Computed values

compound  symmetry  system  theory  remark  result  experimental value
beta-TaON  P21/c  gap: HSE06, wavelength: 633, pitch: 285, height: 948  Meep, on r²SCAN+rVV10 with the gap of HSE06  -  efficiency η of a metalens zone (λ = 633 nm) 87.5 %  -
trigonal ordered Mg0.25Zn0.75O  P3m1, #156  -  HSE06  -  computed Eg (direct) 2.94 eV  Mg0.25Zn0.75O (alloy, wurtzite, P63mc): band gap 3.8 eV (film, 300 K, optical absorption)
clinopyroxene MgGeO3  C2/c  -  r²SCAN+U  -  E_form -2.44 eV/atom  MgGeO3 (phase not stated): formation enthalpy -1208.3 kJ/mol, or -2.5046 eV/atom (298 K)
orthorhombic Gd2TiO5  -  -  Boltzmann equation in r²SCAN+U  without scattering by spins  κ_lat anisotropy (most conductive over least conductive direction) at T = 300 K calculated with r2SCAN+U 1.8; smallest eigenvalue of the κ_lat tensor (r2SCAN+U, T = 300 K) 5.27 W/(m·K); κl,avg (300 K, phonon BTE, r2SCAN+U) 6.78 W/(m·K)  -
orthorhombic SrMg2Zn4  Immm, #71  -  r2SCAN  -  bulk modulus B0 41 GPa  -
tetragonal GdSeF  P4/nmm, #129  -  HSE06  -  computed energy gap 1.82 eV  -
orthorhombic YPtGe  Pnma, #62  -  r2SCAN  -  median-to-maximum ratio of the plasma frequencies along the three principal axes 0.77; solar absorptance of a flat surface 50 %; daylight transmittance at a film thickness of 10 nm 35 %; −ε′/ε″ (633 nm) 0.00; reflectance R at λ = 633 nm 43 %; reflectance difference between polarizations at 633 nm 18 points  -
monoclinic Y6C2N  C2/m, #12  -  r²SCAN+rVV10  -  bulk modulus B0 71 GPa  -